Crystal, Symmetry, System, Theory, Remark, Result, observed
ordered Cd₀.₂Zn₀.₈S (100), Imm2, 3.8 Å thick film, r2SCAN, -, ionization energy 6.33 eV, -
Be₁₂Pd, I4/mmm, -, r²SCAN+rVV10, -, density of states within about 0.4 eV of the Fermi level 0.151 states/eV per atom, -
K₄ThO₄, C2/m, "neutral Th-on-K antisite (4-fold site), supercell of 27 atoms", HSE06, "doubtful: a hybrid seldom loses a moment, so this one has probably kept a false state from its start", calculated widest gap near the Fermi level 2.583 eV; calculated gap between filled and empty levels 0.000 eV; net spin moment of the cell 0.000 μB; largest spin moment on one atom 0.000 μB, -
ScNbO₄ (110), C2/m, 11.1 Å thick film, HISS+SOC, -, calculated band gap 5.86 eV, "bulk ScNbO4 (monoclinic wolframite-type, P2/c): band gap 4.8 eV (powder, UV-vis diffuse reflectance)"
CrAlF₆, P3̄1c, "neutral Cr-site vacancy, 48-atom supercell, elemental reference states", HSE06, doubtful: it includes the strain energy of another functional's geometry, formation energy 16.57 eV, -
In3Se2S2, C2/m, "(001) surface, 19.9 Å film", PBEsol+D3(BJ), doubtful: it includes the strain energy of another functional's geometry, surface energy 0.52 J/m², -
NaLa₂TlSe₂S₂, P2/m, -, MN15-L, -, hole mass (harmonic mean over directions) 0.338 m_e, -
BaIr₂, P4₃32, "Si dopant on an Ir site, 1 out of 16", r2SCAN, -, substitution energy -0.94 eV, -
Ba2Cu4Zn5, C2/m, "(001) surface, 18.7 Å film", PBEsol, -, work function 3.22 eV, -
TaVRuAl (110), F4̄3m, 8.7 Å thick film, LDA, -, work function 4.75 eV, -
Ta₂InSe₂S₂ (100), Imm2, 5.1 Å thick film, r²SCAN+SOC, doubtful, work function 4.48 eV, -
La₂Pt₄AlSi₃, C222, "neutral Si interstitial, supercell of 30 atoms", r2SCAN, -, largest shift of a host atom 1.228 Å, -
Fr₂HgF₂Cl₂ (100), I4/mmm, 9.9 Å thick film, PBEsol, -, electron affinity 3.12 eV, -
Sr₂La₆Li₃Mg, I4mm, -, PET-OMat-S (machine-learned potential), -, transverse speed of sound in a polycrystal 1.631 km/s; elastic Debye temperature 165.4 K, -
Mg₄La₂IrRh (010), Amm2, 4.1 Å thick film, r2SCAN, -, surface energy 0.77 J/m², -
Ir₃Rh (100), I4/mmm, 9.5 Å thick film, r²SCAN+rVV10, -, work function 5.59 eV, -
Na₂HSI, P1̄, "Bi dopant on a S site, 1 out of 6", r2SCAN, -, net spin moment of the cell 1 μB, -
TaFeGe (112̄0), P6₃mc, 4.1 Å thick film, HSEsol, -, work function 4.29 eV, -
PbO, P6₃mc, "atomically thin sheet, 4 layers thick", vdW-DF-cx, doubtful, ionization energy 3.89 eV, -
SnGe4S4Te, R3m, "(11-20) surface, 7.8 Å film", HSE06, -, ionization energy 5.09 eV, -
ZrTe2, C2/m, "(100) surface, 9.5 Å film", r2SCAN, -, surface energy 0.43 J/m², -
FeSi2, P4/mmm, -, MS-B86bl, -, density of states within about 0.4 eV of the Fermi level 0.375 states/eV per atom, -
YbCu₄Al₈, Immm, "neutral Yb-on-Al antisite (14-fold site), 26-atom supercell, elemental reference states", HSE06, doubtful: it includes the strain energy of another functional's geometry, formation energy 1.66 eV, -
VCrRh10, Cm, -, HSE06, -, volume 13.2 Å³ per atom, -
Ti₅Ru₂C₃, R3̄m, "neutral interstitial B, supercell of 40 atoms", r²SCAN+SOC, -, density of states within about 0.4 eV of the Fermi level 0.505 states/eV per atom, -
HfPdZn₂, F4̄3m, "neutral Zn-site vacancy (next to 4 Hf and 4 Zn), supercell of 32 atoms", r2SCAN, -, density of states within about 0.4 eV of the Fermi level 0.446 states/eV per atom, -
Tl2ZnSiTe4, I-42m, "(100) surface, 12.5 Å film", HSE06, -, calculated smallest direct gap 1.228 eV, -
Ba₄La₃YTe₈, R3̄m, "Ca dopant on a Ba site (site 1 of 2), 1 out of 8", r²SCAN+D3(BJ)+SOC, -, density of states within about 0.4 eV of the Fermi level 0.526 states/eV per atom, -
Cd₅OS₄ (100), I4̄m2, 8.1 Å thick film, PBEsol, "doubtful: the cells may differ in a second way, such as a distortion that only some of them made, so their differences needn't come from the stated change", ionization energy 5.83 eV, -
At, Cmce, "atomically thin sheet, 4 layers thick", r²SCAN+D3(BJ), -, cleavage energy 0.25 J/m², -
Rh4CoNi5, C2/m, "(110) surface, 10.5 Å film", r2SCAN, -, density of states within about 0.2 eV of the Fermi level 0.991 states/eV per atom; spin polarisation near the Fermi level -60.23 %; largest spin moment on one atom 2.240 μB, -
TeOSe, P2₁/m, "neutral O-site vacancy, 24-atom supercell, elemental reference states", HSE06+D3(BJ), doubtful: it includes the strain energy of another functional's geometry, formation energy 2.06 eV, -